When NbTaCo2 (space group P4/mmm) is calculated with PBEsol (remark: doubtful), the density of states within about 0.2 eV of the Fermi energy is 1.012 states/eV per atom and the spin polarization near the Fermi level is 3.81 %.

When cubic Cu<sub>3</sub>V<sub>3</sub>B (space group Fd-3m, no. 227) is calculated with PBE, the cell parameter a is 11.09 Å.

We ran PBE+D3(BJ) on orthorhombic GaB<sub>5</sub>N<sub>4</sub>P<sub>2</sub> (space group Amm2, no. 38) (at a pressure of 4.5 GPa) and found that its electron band mass is 0.19 m0.

When cubic Na<sub>6</sub>Te<sub>2</sub>O<sub>8</sub>FCl (space group Fm-3m, no. 225) is calculated with PBEsol (remark: without LO-TO splitting), the ω<sub>max</sub>(Γ) is 808 cm⁻¹.

We ran PBE on Ba2YTaO6 (space group P4/mmm) (+2% uniaxial strain along [110], other dimensions held) (remark: doubtful) and found that its hole eff. mass (directional harmonic avg.) is 0.709 m0.

When orthorhombic NbCu<sub>3</sub>Se<sub>2</sub>S<sub>2</sub> (space group Cmm2, no. 35) ((001)-plane biaxial strain: +0.5%) is calculated with PBE (remark: doubtful), the electron band mass is 1.14 m0.

We ran optB88-vdW on monoclinic Ti<sub>4</sub>B<sub>3</sub>C (space group Pm, no. 6) ((001)-plane biaxial strain: +0.8%) and found that its density of states within about 0.2 eV of the Fermi energy is 0.475 states/eV per atom.

When orthorhombic SnSiO<sub>4</sub> (space group Cmmm, no. 65) ((010)-plane biaxial strain: +0.5%) is calculated with r²SCAN+rVV10, the average volume per atom is 10 A^3/atom.

We ran LDA on orthorhombic Bi<sub>4</sub>Mn<sub>2</sub>MgCa (space group Pmm2, no. 25) (at a pressure of 4 GPa) (remark: doubtful: the cell isn't fully relaxed) and found that its density of states within about 0.2 eV of the Fermi energy is 0.451 states/eV per atom and its max. atomic spin moment m<sub>s</sub> is 3.862 μ_B.

We ran PBEsol on hexagonal PbTaSe<sub>2</sub> (space group P-6m2, no. 187) (at a pressure of 1 GPa) and found that its in-plane ρλ product is 13.74 10⁻¹⁶ Ω m² and its ρλ product along [001] is 54.26 10⁻¹⁶ Ω m².

When orthorhombic Ni<sub>4</sub>CeSi (space group Cmmm, no. 65) ((001)-plane biaxial strain: -0.75%) is calculated with PBE, the ΔE vs. the undeformed cell is 1.126 meV atom⁻¹ and the avg. in-plane stress (+ = tension) is -1.868 GPa.

When rhombohedral AlGa<sub>2</sub>In<sub>2</sub>N<sub>5</sub> (space group R3m, no. 160) ([11-20] axis strained uniaxially by +1%) is calculated with PET-OMat-S (machine-learned potential), the ΔE vs. the undeformed cell is 0.890 meV atom⁻¹ and the σ<sub>uniaxial</sub> (tensile > 0) is 2.615 GPa.

We ran PBE on orthorhombic CrLaKO<sub>4</sub> (space group Cmmm, no. 65) (FM) and found that its cell parameter a is 5.469 Å, its lattice constant b is 12.58 Å, its unit-cell parameter c is 5.472 Å, its mass density is 5.189 g cm⁻³ and its average distance from each atom to its closest neighbor is 2.099 Å.

When tetragonal VHfN<sub>2</sub> (space group P4/mmm, no. 123) (FM) is calculated with LDA (remark: doubtful), the net spin moment is 0.2 μB/atom.

We ran r²SCAN+D3(BJ) on trigonal hafnium disulphide (space group P-3m1, no. 164) (using the HfSe<sub>2</sub> cell parameters) and found that its theoretical direct gap E<sub>g</sub>,dir is 2.308 eV.

We ran PBE on antiperovskite ZnCNi<sub>3</sub> and found that its Poisson's ratio (Voigt–Reuss–Hill average) is 0.364, its longitudinal sound speed in the polycrystalline material is 6.015 km s⁻¹, its aggregate shear-wave velocity V<sub>S</sub> is 2.784 km s⁻¹ and its Debye temperature from elastic constants is 423.6 K.

We ran PET-MAD-S 1.6 (machine-learned potential) on a two-dimensional crystal of ScBiSeTe<sub>2</sub> and found that its E<sub>f</sub> is -0.9 eV/atom.

As measured, ZrO2 (P42/nmc) has a highest zone-centre phonon of 648 cm⁻¹ (tetragonal, powder, Raman spectroscopy). When tetragonal zirconium oxide is calculated with optB88-vdW (remark: without LO-TO splitting), the ω<sub>max</sub>(Γ) is 633 cm⁻¹.

We ran PBEsol on trigonal AlGaN<sub>2</sub> (space group P3m1, no. 156) ((0001)-plane biaxial strain: +3%) and found that its cell parameter a is 3.242 Å, its unit-cell parameter c is 15.03 Å, its mass density is 4.542 g cm⁻³, its average distance from each atom to its closest neighbor is 1.932 Å, its shortest bond length from N to its first coordination sphere is 1.901 Å and its d<sub>max</sub> from N to its first coordination shell is 1.971 Å.

When monoclinic Mo<sub>2</sub>W<sub>3</sub>Si<sub>10</sub> (space group C2/m, no. 12) ([010] axis strained uniaxially by +2%) is calculated with SevenNet-0 (machine-learned potential), the average volume per atom is 14 A^3/atom.

We ran PET-OMat-S (machine-learned potential) on rhombohedral PtCrK<sub>4</sub>F<sub>12</sub> (space group R-3m, no. 166) and found that its average volume per atom is 17 A^3/atom.

We ran PBE+D3(BJ) on trigonal Ga<sub>7</sub>InSe<sub>8</sub> (space group P3m1, no. 156) and found that its E<sub>f</sub> is -0.5 eV/atom.

When B2 CoHf (space group Pm-3m, no. 221) is calculated with PBEsol (remark: without LO-TO splitting), the ω<sub>max</sub>(Γ) is 176 cm⁻¹.

We ran PBEsol on orthorhombic WSnO<sub>5</sub> (space group Pmc2<sub>1</sub>, no. 26) ((100)-plane biaxial strain: +1%) and found that its average volume per atom is 17 A^3/atom.

We ran PBEsol+D3 on orthorhombic Zn<sub>2</sub>CdMgO<sub>4</sub> (space group Ima2, no. 46) and found that its E<sub>f</sub> is -1.8 eV/atom.

When Ga2AlN3 (space group P3m1) (P3m1 order with 17% unlike pairs) is calculated with PET-OMat-S+D3(BJ) (machine-learned potential), the average volume per atom is 11 A^3/atom.

Experimentally, InP (zinc blende (B3), F-43m) has a highest zone-centre phonon of 306.9 cm⁻¹ (confocal micro-Raman). We ran PBEsol on rock salt indium(III) phosphide (remark: without LO-TO splitting) and found that its ω<sub>max</sub>(Γ) is 173 cm⁻¹.

When rhombohedral potassium niobium oxide is calculated with r2SCAN (remark: doubtful: it includes the strain energy of another functional's geometry), the total energy with respect to the Amm2 structure is -0.71 meV atom⁻¹.

In the lab, unstrained NiS (NiAs type, P63/mmc) shows an ordered moment of 1.66 μB (for Ni, 4.2 K, neutron diffraction). We ran PBE on cubic nickel monosulfide (space group Fm-3m, no. 225) ([111] axis strained uniaxially by +1.5%) and found that its max. atomic spin moment m<sub>s</sub> is 0.355 μ_B, its ΔE vs. the undeformed cell is 0.792 meV atom⁻¹ and its σ<sub>uniaxial</sub> (tensile > 0) is 1.354 GPa.

When trigonal TiSiC<sub>2</sub> (space group P3m1, no. 156) ((0001)-plane biaxial strain: +2%) is calculated with PBEsol, the out-of-plane strain ε<sub>⊥</sub> for the (0001) orientation is -1.236 %.

As measured, SiO2 (P42/mnm) has a C33 of 776 GPa (stishovite (rutile structure), 298 K), a C44 of 252 GPa (stishovite (rutile structure), 298 K), a Poisson's ratio of 0.204 (ultrasonic sound velocities), a longitudinal speed of sound of 11.78 km/s (polycrystal, ultrasonic), a transverse speed of sound of 6.898 km/s (stishovite, 298 K, ultrasonic pulse) and a Debye temperature of 1183 K (single crystal, from elastic constants, mean sound speed from measured single-crystal elastic constants). When stishovite (SiO2) (space group P42/mnm) is calculated with PBE, the C<sub>33</sub> is 691.4 GPa, the C<sub>44</sub> is 229.0 GPa, the Poisson's ratio (Voigt–Reuss–Hill average) is 0.201, the longitudinal sound speed in the polycrystalline material is 11.42 km s⁻¹, the aggregate shear-wave velocity V<sub>S</sub> is 6.984 km s⁻¹ and the Debye temperature from elastic constants is 1146 K.

We ran PET-OMAD-S (machine-learned potential) on monoclinic Sn<sub>4</sub>Cu<sub>3</sub>Au (space group P2/m, no. 10) (at a pressure of 1.5 GPa) and found that its average volume per atom is 19 A^3/atom.